{"compound": "ZrTaV2Se6", "space_group": "P1", "method": "r2SCAN+rVV10", "crystal density [g/cm³]": 6.65, "E_hull (compound itself excluded from the hull) [meV/atom]": 47, "atomization energy per atom [eV/atom]": 5.19}
{"compound": "Sc2Ir5SiB2", "space_group": "P4/mbm", "method": "DFT (r2SCAN)", "enthalpy of formation [eV/atom]": -0.93}
{"compound": "ZnRh₂SiS₆", "space_group": "Imma", "method": "r2SCAN+rVV10", "crystal density [g/cm³]": 4.65, "E_hull (compound itself excluded from the hull) [meV/atom]": -8, "atomization energy per atom [eV/atom]": 4.41}
{"compound": "Mg₃SbP", "space_group": "Pba2", "method": "HSE06+D3", "enthalpy of formation [eV/atom]": -0.58}
{"compound": "TiSi2N4", "space_group": "P21/m", "method": "DFT (r2SCAN)", "enthalpy of formation [eV/atom]": -1.30}
{"compound": "CaAl₂O₄", "space_group": "P2₁/m", "method": "DFT (r2SCAN)", "average volume per atom [Å³ per atom]": 10.3, "measured": "CaAl2O4 (P21/c): volume = 12.73 Å³/atom (diffraction)"}
{"compound": "Ca₂PdIrF₈", "space_group": "P1̄", "method": "hybrid DFT (HSE06)", "calculated band gap [eV]": 1.64}
{"compound": "FeCo", "space_group": "R3̄m", "method": "DFT (r2SCAN)", "maximum magnetic moment on an individual atom [μ_B]": 2.99, "net magnetization [T]": 2.38, "spin polarization ratio at the Fermi energy (absolute value) [%]": 57, "min(E_non-FM) − E_FM [meV per magnetic atom]": 225, "measured": "FeCo (phase not stated): saturation magnetisation = 2.5 T (300 K); FeCo (CuZn type, Pm-3m): ordered moment = 3 μB (for Fe, ordered state)"}